Calculated properties

Q: What does r2SCAN meta-GGA give for Al₄SiC₄ in #87?
A: The net moment is 0.00 μB per atom.

Task: estimate the r2SCAN meta-GGA result for LiBeBN₂ in #25.
Answer: energy of formation -1.00 eV per atom

Task: estimate the G0W0 from r²SCAN result for La₂ZnO₄ in #139.
Answer: least direct gap by G0W0 from r2SCAN 3.44 eV and excess of the least direct gap over the band gap by G0W0 from r2SCAN 1.02 eV

Task: estimate the r²SCAN+rVV10 result for ordered In₀.₅Al₀.₅Sb in #160.
Answer: density 5.03 g/cm³, energy above competing phases 15 meV/atom and cohesive energy 3.20 eV/atom

Task: estimate the HSE06 with spin-orbit coupling result for Cs₃TaTe₄ in #217.
Answer: calculated band gap 2.05 eV

Task: estimate the r²SCAN+rVV10 result for Sb₂Po₂Te in #164.
Answer: volume 34.5 Å³ per atom

Task: estimate the r²SCAN+U result for ZnF₂ (zinc difluoride) in #225.
Answer: net moment 0.00 μB per atom

Task: estimate the DD-r²SCANH with spin-orbit coupling result for Cs₄MgBr₆ in #167.
Answer: excess of the least direct gap over the band gap by DD-r2SCANH 0.00 eV

Q: What does r2SCAN meta-GGA give for Hf₂PoO₆ in #162?
A: The net moment is 0.00 μB per atom.

Task: estimate the HSE06 hybrid DFT result for Hg2Nb2O7 in P41212.
Answer: calculated least direct gap 2.20 eV

Q: What does r2SCAN meta-GGA give for MgF6 in I4/mmm?
A: The energy of formation is -1.47 eV per atom.

Task: estimate the r²SCAN+rVV10 result for RbMnAs in #129.
Answer: volume 26.1 Å³ per atom
Measurements on it find a volume of 26.02 Å³/atom (diffraction).

Q: What does GGA-PBEsol give for HP-LaPtSn?
A: The logarithmic mean energy of the phonons that couple is 9.9 meV and the product of λ and the phonons' mean square energy is 22 meV².

Task: estimate the HSE06 hybrid DFT result for PtO₂ (platinum(IV) oxide) in #12.
Answer: calculated band gap 2.27 eV
As measured, PtO2 (P-3m1) has a band gap of 1.3 eV (film, optical).

Q: What does r2SCAN meta-GGA give for NaBiTi₂O₆ (NBT) in #26?
A: The calculated least direct gap is 2.81 eV.
Experiment gives NaBiTi2O6 (alloy, R3c) a band gap of 3.26 eV (diffuse reflectance).

Task: estimate the HSE06 hybrid DFT result for Sr₃PbSe₃S in #221.
Answer: energy of formation -1.86 eV per atom